DFT (PBEsol) gives LiLaAg2 in P4/mmm (+1.6% uniaxial strain along [110]) a lattice parameter a of 5.214 Å, a lattice constant c of 3.292 Å, a density ρ of 6.712 g cm⁻³, a mean nearest-neighbor separation of 3.083 Å, a shortest bond length from La to its first coordination sphere of 3.083 Å and a maximum first-shell bond length around lanthanum of 3.731 Å.
DFT (PBE) predicts that orthorhombic ordered PbS0.75Se0.25 in Fmmm has a lattice parameter a of 8.565 Å, a b-axis lattice constant of 8.566 Å, a lattice constant c of 12.10 Å, a density ρ of 7.511 g cm⁻³ and a mean nearest-neighbor separation of 3.000 Å.
rev-vdW-DF2 predicts that tetragonal PbGeO2 in P4/nmm has a lattice parameter a of 3.804 Å, a lattice constant c of 9.745 Å, a density ρ of 7.345 g cm⁻³ and a mean nearest-neighbor separation of 2.178 Å.
PBE+U gives rhombohedral BaNi2Mn2O8 in R-3 a lattice parameter a of 5.030 Å and a lattice constant c of 22.69 Å.
DFT (PBE) predicts that orthorhombic Ga3P2As in Imm2 has a lattice parameter a of 3.948 Å, a b-axis lattice constant of 11.84 Å, a lattice constant c of 5.582 Å, a density ρ of 4.403 g cm⁻³, a mean nearest-neighbor separation of 2.398 Å and a shortest bond length from P to its first coordination sphere of 2.385 Å.
DFT (PBEsol) predicts that orthorhombic Ni3Zn3GaSb in Amm2 has a lattice parameter a of 4.225 Å, a b-axis lattice constant of 5.417 Å, a lattice constant c of 9.434 Å, a density ρ of 8.671 g cm⁻³, a mean nearest-neighbor separation of 2.505 Å and a shortest bond length from Ga to its first coordination sphere of 2.476 Å.
r2SCAN meta-GGA gives HfRh3 in Pm-3m a lattice parameter a of 3.915 Å, a density ρ of 13.48 g cm⁻³, a mean nearest-neighbor separation of 2.769 Å, a shortest bond length from Hf to its first coordination sphere of 2.769 Å and a maximum first-shell bond length around hafnium of 2.769 Å. As measured, it has a = 3.916 Å (Cu3Au type).
DFT (PBEsol) predicts that orthorhombic Pb2AsTaO6 in Amm2 (+1% [001] uniaxial strain) has a lattice parameter a of 8.132 Å, a b-axis lattice constant of 5.774 Å, a lattice constant c of 6.256 Å, a density ρ of 8.664 g cm⁻³, a mean nearest-neighbor separation of 1.958 Å and a shortest bond length from As to its first coordination sphere of 1.794 Å.
r2SCAN meta-GGA predicts that TaNbN2 in P3m1 has a lattice parameter a of 3.157 Å, a lattice constant c of 6.045 Å, a density ρ of 9.604 g cm⁻³ and a mean nearest-neighbor separation of 1.972 Å.
DFT-LDA gives TaNbVN3 in P3m1 (-1% uniaxial strain along [1-100]) a lattice parameter a of 2.839 Å, a lattice constant c of 8.318 Å, a density ρ of 10.42 g cm⁻³, a mean nearest-neighbor separation of 2.127 Å, a shortest bond length from V to its first coordination sphere of 2.073 Å and a maximum first-shell bond length around vanadium of 2.090 Å.
DFT (PBE) predicts that A15 V3Al (spin polarization neglected) has a lattice parameter a of 4.804 Å, a density ρ of 5.386 g cm⁻³ and a mean nearest-neighbor separation of 2.473 Å. In the lab, V3Al (A15, Pm-3n) shows a = 4.829 Å.
DFT (PBEsol) gives tetragonal YTaO4 in P-4m2 (under 2.5 GPa pressure) a lattice parameter a of 3.536 Å, a lattice constant c of 5.304 Å, a density ρ of 8.359 g cm⁻³, a mean nearest-neighbor separation of 2.089 Å, a shortest bond length from O to its first coordination sphere of 2.014 Å and a maximum first-shell bond length around oxygen of 2.539 Å. In the lab, YTaO4 (phase not stated) at ambient pressure shows a density of 7.5 g/cm³ (Nb-activated phosphor).
DFT (PBEsol) predicts that rhombohedral WNi in R-3m has a lattice parameter a of 2.675 Å, a lattice constant c of 12.89 Å, a density ρ of 15.12 g cm⁻³ and a mean nearest-neighbor separation of 2.646 Å.
PBE+U gives Cd2MnB2O6 in P-1 a lattice parameter a of 6.084 Å, a b-axis lattice constant of 6.199 Å and a lattice constant c of 7.502 Å.
DFT (PBE) gives Cr2Ni3B6 in Amm2 a lattice parameter a of 2.946 Å, a b-axis lattice constant of 2.958 Å and a lattice constant c of 20.07 Å.
DFT (PBEsol) gives Rh2NiCu2Al5 in C2/m (-0.8% uniaxial strain along [010]) a lattice parameter a of 11.57 Å, a b-axis lattice constant of 3.975 Å, a lattice constant c of 6.997 Å, a density ρ of 6.399 g cm⁻³, a mean nearest-neighbor separation of 2.451 Å and a shortest bond length from Rh to its first coordination sphere of 2.503 Å.
DFT (PBEsol) predicts that hexagonal InAlCO in P6_3mc has a lattice parameter a of 3.291 Å, a lattice constant c of 10.49 Å, a density ρ of 5.731 g cm⁻³ and a mean nearest-neighbor separation of 1.978 Å.
DFT (PBE) predicts that MnFe4Ni11 in Cm has a lattice parameter a of 7.993 Å, a b-axis lattice constant of 3.547 Å, a lattice constant c of 12.83 Å, a density ρ of 8.509 g cm⁻³, a mean nearest-neighbor separation of 2.488 Å and a conventional unit cell angle β of 97.48 deg.
r2SCAN meta-GGA gives trigonal Ti2MoCN2 in P-3m1 a lattice parameter a of 3.016 Å, a lattice constant c of 15.06 Å, a density ρ of 6.487 g cm⁻³, a mean nearest-neighbor separation of 2.124 Å, a shortest bond length from N to its first coordination sphere of 2.108 Å and a maximum first-shell bond length around nitrogen of 2.248 Å.
DFT (PBEsol) predicts that monoclinic MnSiN2 in Cm (-4.5% [001] uniaxial strain) has a lattice parameter a of 4.984 Å, a b-axis lattice constant of 2.859 Å, a lattice constant c of 5.183 Å, a density ρ of 4.993 g cm⁻³, a mean nearest-neighbor separation of 1.757 Å and a shortest bond length from Si to its first coordination sphere of 1.683 Å. Experiment gives unstrained MnSiN2 (β-NaFeO2 type, Pna21) a density of 4.22 g/cm³ (directly measured, not X-ray).
rVV10 predicts that PbTiCl6 in Pmma has a lattice parameter a of 6.335 Å, a b-axis lattice constant of 10.80 Å, a lattice constant c of 6.236 Å, a density ρ of 3.641 g cm⁻³ and a mean nearest-neighbor separation of 2.618 Å.
DFT (PBE) predicts that rhombohedral ScAlGa2N4 in R3m (biaxially strained by -0.8% in the (0001) plane) has a lattice parameter a of 3.019 Å, a lattice constant c of 29.66 Å, a density ρ of 5.689 g cm⁻³, a mean nearest-neighbor separation of 2.117 Å, a shortest bond length from Al to its first coordination sphere of 2.081 Å and a maximum first-shell bond length around aluminum of 2.084 Å.
r2SCAN meta-GGA predicts that NiAs-type TiAs (biaxially strained by +1.6% in the (0001) plane) has a lattice parameter a of 3.729 Å, a lattice constant c of 5.953 Å, a density ρ of 5.688 g cm⁻³, a mean nearest-neighbor separation of 2.617 Å, a shortest bond length from Ti to its first coordination sphere of 2.617 Å and a maximum first-shell bond length around titanium of 2.617 Å. Experiment gives unstrained TiAs (B8_1, P63/mmc) a = 3.645, c = 6.109 Å (high temperature phase).
DFT (PBEsol) predicts that orthorhombic PdNiGe in Pmn2_1 has a lattice parameter a of 3.894 Å, a b-axis lattice constant of 5.472 Å, a lattice constant c of 7.450 Å, a density ρ of 9.947 g cm⁻³ and a mean nearest-neighbor separation of 2.437 Å. Experimentally, PdNiGe (PbFCl type, P4/nmm) has a density of 9.74 g/cm³ (X-ray density, X-ray diffraction).
DFT (PBEsol) predicts that cubic Ca3AsSb in Pm-3m has a lattice parameter a of 5.424 Å, a density ρ of 3.298 g cm⁻³, a mean nearest-neighbor separation of 2.937 Å, a shortest bond length from Sb to its first coordination sphere of 3.835 Å and a maximum first-shell bond length around antimony of 3.835 Å.
DFT (PBEsol) gives orthorhombic BC2N in P222_1 (biaxially strained by -0.8% in the (010) plane) a lattice parameter a of 3.553 Å, a b-axis lattice constant of 3.642 Å, a lattice constant c of 3.559 Å, a density ρ of 3.522 g cm⁻³, a mean nearest-neighbor separation of 1.540 Å and a shortest bond length from N to its first coordination sphere of 1.541 Å.
r2SCAN meta-GGA predicts that monoclinic GaAlNP in Cm (biaxially strained by -1.6% in the (001) plane) has a lattice parameter a of 12.79 Å, a b-axis lattice constant of 3.444 Å, a lattice constant c of 8.366 Å, a density ρ of 3.975 g cm⁻³, a mean nearest-neighbor separation of 2.043 Å and a shortest bond length from P to its first coordination sphere of 2.215 Å.
DFT (PBEsol) gives orthorhombic CoNiGeSi in Pmc2_1 a lattice parameter a of 3.217 Å, a b-axis lattice constant of 5.821 Å, a lattice constant c of 5.234 Å, a density ρ of 7.399 g cm⁻³, a mean nearest-neighbor separation of 2.283 Å and a shortest bond length from Ni to its first coordination sphere of 2.271 Å.
DFT (PBE) gives tetragonal SnSi2Ge3 in I-4m2 (biaxially strained by -1.5% in the (001) plane) a lattice parameter a of 4.032 Å, a lattice constant c of 17.61 Å, a density ρ of 4.556 g cm⁻³, a mean nearest-neighbor separation of 2.464 Å, a shortest bond length from Sn to its first coordination sphere of 2.613 Å and a maximum first-shell bond length around tin of 2.613 Å.
DFT (PBEsol) predicts that cubic TiC has a lattice parameter a of 4.293 Å, a density ρ of 5.028 g cm⁻³, a mean nearest-neighbor separation of 2.146 Å, a shortest bond length from C to its first coordination sphere of 2.146 Å and a maximum first-shell bond length around carbon of 2.146 Å. Experimentally, it has a = 4.322 Å (298 K, powder XRD) and a density of 4.94 g/cm³ (fcc).
r2SCAN meta-GGA predicts that trigonal In6P2As3Sb in P3m1 has a lattice parameter a of 3.979 Å, a lattice constant c of 20.24 Å, a density ρ of 6.567 g cm⁻³, a mean nearest-neighbor separation of 2.789 Å, a shortest bond length from Sb to its first coordination sphere of 3.085 Å and a maximum first-shell bond length around antimony of 3.124 Å.
PBE+D3(BJ) predicts that TaWSe4 in C2/m (+1.5% biaxial strain in the (100) plane) has a lattice parameter a of 25.84 Å, a b-axis lattice constant of 3.405 Å, a lattice constant c of 5.899 Å, a density ρ of 8.947 g cm⁻³, a mean nearest-neighbor separation of 2.562 Å and a shortest bond length from W to its first coordination sphere of 2.556 Å. When unstrained W0.50Ta0.50Se2 (alloy, CdCl2 type, R-3m) is measured, the density is 8.999 g/cm³ (powder, X-ray density).